Simulation summary

| Compound | Symmetry | System | Theory | Remark | Theoretical Eg (direct) [eV] | observed |
|---|---|---|---|---|---|---|
| AgAuS | Fddd | - | GGA-PBEsol | doubtful: the gap is so narrow that the bands may be crossed or inverted | 1.012 | - |
| YSc2GaN4 (yttrium scandium gallium nitride) | C2/m | uniaxially strained by -3.6% along [001] | GGA-PBEsol | - | 0.151 | - |
| ZnCdSn2O6 | R3 | at 10 GPa | PBE0@PBE | - | 4.035 | - |
| Ta2O5 | C2/m | started as C2 | HSE06@PBE | - | 3.943 | Ta2O5 (Amm2): band gap 4.0 eV (powder, diffuse reflectance) |
| SnO | Pmn21 | - | PBEsol+D3(BJ) | - | 1.818 | SnO (P4/nmm): smallest direct gap 2.27 eV |
| VReS4 (vanadium rhenium sulfide) | - | 2D slab, -2% equibiaxial in-plane strain | HSE | - | 2.085 | - |
| novgorodovaite (CaCH2O3Cl) | - | -1% biaxial strain parallel to (001) | GGA-PBEsol | - | 3.564 | - |
| K2BiNbO6 (potassium bismuth niobium oxide) | Fm-3m | - | HSE06@PBE | - | 1.833 | - |
| PbZrO3 (lead zirconium oxide) | P4mm | - | PW91 | - | 2.677 | - |
| GeSi5 | Cm | +1.2% biaxial strain in the (001) plane | GGA-PBEsol | - | 0.420 | - |
| zincblende CdSe | F-43m | at 8 GPa | PBEsol+D3(BJ) | - | 0.976 | CdSe (sphalerite, F-43m) at ambient pressure: band gap 1.7 eV (300 K, direct) |
| YCN | C2/m | - | HSEsol | - | 2.197 | - |